Formula  Symmetry  System  Theory  Remark  Result  lab value
AmO2  Fm-3m  -  PBEsol+U  -  largest single-site spin moment (m_max) 5.713 Bohr magnetons  -
Ti7Te  Fm-3m  at 9 GPa  BEEF-vdW  -  near-Fermi-level density of states (DOS, window half-width ≈ 0.2 eV) 1.288 states/eV per atom  -
Co6SiGe3  Cm, #8  -3.6% [001] uniaxial strain, lateral dimensions fixed  DFT (r2SCAN)  -  mean NN distance 2.252 Å; minimum first-shell distance around Si 2.202 Å; longest Si bond length in the first coordination shell 2.462 Å  -
NbCo  Pnma, #62  -  hybrid DFT (HSE06)  -  near-Fermi-level density of states (DOS, window half-width ≈ 0.4 eV) 0.663 states/eV per atom  -
Sr2In6Sn  P-3m1  -  DFT (r2SCAN)  -  second-order elastic constant C44 17.28 GPa; Poisson's ratio (Voigt–Reuss–Hill average) 0.311; polycrystalline P-wave velocity 3.205 km s⁻¹; transverse sound velocity vt of the polycrystalline aggregate 1.677 km s⁻¹; Debye temperature from elastic constants 182.4 K  -
Ni2AgCu5  Pmm2  -  HISS  -  mean atomic volume 12.2 Å3/atom  -
HfVNb2N2  Amm2, #38  -  DFT (LDA)  doubtful: it includes the strain energy of another functional's geometry  ΔEf -1.33 eV per atom  -
MoMnFeZn  F-43m, #216  biaxially strained by -3% in the (001) plane  DFT-PBEsol  -  near-Fermi-level density of states (DOS, window half-width ≈ 0.2 eV) 0.969 states/eV per atom; Fermi velocity averaged over the Fermi surface 1.843 10⁵ m/s; spin polarisation in the vicinity of the Fermi level -67.57 %; largest single-site spin moment (m_max) 0.675 Bohr magnetons; magnetocrystalline anisotropy energy E_MCA (positive favors an easy axis) 0.013 meV per atom; volumetric magnetocrystalline anisotropy Kmc (positive for easy axis, negative for easy plane) 0.172 MJ/m³  -
YClAt2  R3m  on the lattice of LaClAt2  r²SCAN+D3(BJ)  doubtful  electron band mass 0.83 m_e  -
FeCo2Pb  Fm-3m, #225  -  hybrid DFT (HSE06)  -  near-Fermi-level density of states (DOS, window half-width ≈ 0.2 eV) 0.370 states/eV per atom; spin polarisation in the vicinity of the Fermi level -40.29 %; GH 53.67 GPa; E_Hill 137.6 GPa; second-order elastic constant C11 160.8 GPa; second-order elastic constant C12 77.22 GPa  -
Mo5Ir3Ni2  Cm, #8  at 10 gigapascals  r²SCAN+rVV10  -  near-Fermi-level density of states (DOS, window half-width ≈ 0.2 eV) 0.827 states/eV per atom  -
Mg3S2Te  P63mc, #186  -  CAM-B3LYP  -  computed band gap 4.98 eV  -
Ti4SnSiC2  P-6m2, #187  uniaxial strain ε = -1% along [11-20]  hybrid DFT (HSE06)  -  near-Fermi-level density of states (DOS, window half-width ≈ 0.2 eV) 0.310 states/eV per atom; strain energy 1.334 meV per atom; uniaxial stress σ (positive in tension) -3.051 GPa  -
C48H20Cl4  P-1, #2  at 2 gigapascals  r²SCAN+D3(BJ)  -  cell parameter along the b axis 13.66 Å; crystal density 1.849 g cm⁻³; mean NN distance 1.239 Å; minimum first-shell distance around H 1.070 Å; longest H bond length in the first coordination shell 1.083 Å; relative volume variation -11.13 %  C48H20Cl4 (P-1): a = 4.074, b = 14.151, c = 14.771 Å (single crystal, 200 K, single-crystal X-ray diffraction, on the paper's own axes)
TiCrB4  P6/mmm, #191  same cell size and shape as MnCrB4  DFT-PBEsol  -  near-Fermi-level density of states (DOS, window half-width ≈ 0.4 eV) 0.457 states/eV per atom  -
HgZn3S4  R3m, #160  -  AM05  -  computed band gap 1.06 eV  -
Sr2SH2  P-3m1  +4.5% shear strain between [1-100] and [0001]  sX-LDA  -  computed smallest direct gap 3.448 eV; median optical transition energy E_med 7.213 eV  -
high-pressure clinoenstatite (MgSiO3)  C2/c  +1% biaxial strain in the (100) plane  DFT-PBEsol  -  median optical transition energy E_med 12.09 eV; strain energy 1.233 meV per atom; avg. in-plane stress (+ = tension) 2.225 GPa  -
Co3Sn4  C2/m  no spin  DFT-PBEsol  -  unit cell dimension a 12.14 Å; cell parameter along the b axis 3.992 Å; lattice parameter c 5.154 Å; crystal density 9.002 g cm⁻³; mean NN distance 2.544 Å  -
Sc5Sb4S  I4/m, #87  -  WC  -  near-Fermi-level density of states (DOS, window half-width ≈ 0.2 eV) 0.301 states/eV per atom  -
CdZn3O4  R-3m  -  hybrid DFT (HSE06)  -  computed band gap 1.90 eV  CdZn3O4 (alloy, P63mc): band gap 2.46 eV (film, near-band-edge luminescence)
InGa4P2N2Sb  Cm, #8  at 5 gigapascals  BLYP  -  mean atomic volume 19.4 Å3/atom  -
CuNi2VS4  P-42m  -  DFT-PBEsol  -  ΔEf -0.63 eV per atom  -
CdSn5O6  -  nanosheet, +0.8% in-plane biaxial strain  WC  doubtful  IP 4.67 eV  -
Co7LiCu4  Pmm2, #25  -  SevenNet-0 (machine-learned potential)  without LO-TO splitting  highest-frequency Γ mode without LO–TO splitting 489 cm-1  -
Ti2InAl  P4/mmm, #123  -  DFT-PBEsol  -  Debye temperature from elastic constants 434.9 K  -
MgZr4N5  Immm, #71  biaxially strained by +3% in the (001) plane  BEEF-vdW  -  mean atomic volume 12.5 Å3/atom  -
Co2CuIn4  C2/m  -  DFT (r2SCAN)  -  ΔEf 0.20 eV per atom  -
Sr2UPbO6  Fm-3m, #225  -  DFT-PBEsol  without LO-TO splitting  highest-frequency Γ mode without LO–TO splitting 733 cm-1  -
ZrSe2  P4/nmm, #129  -  DFT (r2SCAN)  -  computed smallest direct gap 1.174 eV  ZrSe2 (P-3m1): smallest direct gap 1.61 eV
CoAu3In3Sn  Pmm2, #25  ferromagnetic (001) planes stacked antiferromagnetically  optPBE-vdW  doubtful: it includes the strain energy of another functional's geometry  relative energy (reference: run with ferromagnetic initial moments) 9.94 meV per Co atom  -
WC-type MoP  -  biaxially strained by -1% in the (11-20) plane  DFT (r2SCAN)  -  unit cell dimension a 3.217 Å; lattice parameter c 3.149 Å; crystal density 7.399 g cm⁻³; mean NN distance 2.436 Å; minimum first-shell distance around P 2.436 Å; longest P bond length in the first coordination shell 2.444 Å  unstrained MoP (P-6m2): density 7.34 g/cm³; unstrained MoP (hP2, P-6m2): a = 3.23 Å